VPbO2 (#166); GGA-PBEsol; net magnetization: 0.4 μB/atom
Pt6GeSi2 (#63); GGA-PBEsol; density of states within about 0.4 eV of the Fermi energy: 0.268 states/eV per atom; energy relative to the ordered Fmmm structure: -4.945 meV atom⁻¹
Pb4Sn3S6Se (#8), -2% uniaxial strain along [010]; r²SCAN; E_strained − E_unstrained: 2.159 meV atom⁻¹; uniaxial stress (tension positive): -1.263 GPa
Co2Si (#194); PET-OMat-S (machine-learned potential); volume: 11 A^3/atom; vs lab value: Co2Si (Pnma): volume = 10.89 Å³/atom (diffraction)
TiHf2VO8 (#21), +2% biaxial strain in the (100) plane, other dimensions held; GGA-PBEsol; net magnetization: 0.1 μB/atom
PdInF6 (#2), -2.4% uniaxial strain along [100]; r²SCAN (remark: doubtful: the average over energy may be far from the value at the Fermi level itself, and can even change the other way); density of states within about 0.2 eV of the Fermi energy: 0.595 states/eV per atom
VSSe (#8), spins alternating (010) planes; rev-vdW-DF2; volume: 18 A^3/atom
Nb6NiPt (Pm-3); r2SCAN+rVV10; E_form: -0.3 eV per atom
MnNiS2 (P-4m2); r²SCAN; calculated E_gap: 0.0 eV
K4ZnAsP (#160); r²SCAN; E_form: -0.6 eV per atom
Cr2Ni2AgAu3 (#69), on the lattice of Cr2Pd2AgAu3; BEEF-vdW; density of states within about 0.2 eV of the Fermi energy: 0.849 states/eV per atom; spin polarization near the Fermi level: 60.60 %; highest spin moment of any atom: 3.714 μB
HfZrMoTiO8 (#16), +0.8% uniaxial strain along [010]; HSE; longest O–neighbour distance in the first coordination sphere: 2.163 angstrom; mean lateral strain ε_lat: -0.188 %
RbKPb2P2 (P3m1); GGA-PBEsol; C13: 14.34 GPa; C33: 33.23 GPa; C44: 13.49 GPa; VRH Poisson's ratio: 0.251; aggregate compressional wave velocity VP: 2.890 km s⁻¹; vt (polycrystal): 1.666 km s⁻¹
AlB2-type CrB2 (#191); PET-OMat-S (machine-learned potential); compression modulus: 271 GPa; vs lab value: bulk modulus = 240.2 GPa (single crystal, 300 K, rectangular parallelepiped resonance)
Fe2Co2Ni5Au3 (#8); r²SCAN; calculated E_gap: 0.0 eV
Sc3CoCu2 (#123), on the lattice of Sc3CoAu2; PBEsol+DMFT; calculated E_gap: 0.0 eV
PtGe2SSe2 (#156); HSE; calculated E_gap: 0.0 eV
SrZn5 (#216), on the lattice of SrAg5; GGA-PBEsol; density of states within about 0.2 eV of the Fermi energy: 0.394 states/eV per atom; C11: 7.40 GPa; C12: 44.51 GPa; C44: -10.26 GPa
LuSe3 (#63); rev-vdW-DF2; volume: 22 A^3/atom
Sn2Si4C3Ge3 (#25), -1% biaxial strain in the (010) plane; HSE; calculated E_gap: 0.0 eV
BSe (#166); TASK; directionally averaged hole effective mass (harmonic mean): 0.633 m_e
Be2Zn3S3Te2 (#160), +3.6% shear strain between [0001] and [1-100]; HSE; CBM effective mass: 0.23 m_e
CrRu5 (P-62m); vdW-DF3-opt1; density of states within about 0.2 eV of the Fermi energy: 0.868 states/eV per atom
ZnMg3S4 (#215); WC; E_form: -1.2 eV per atom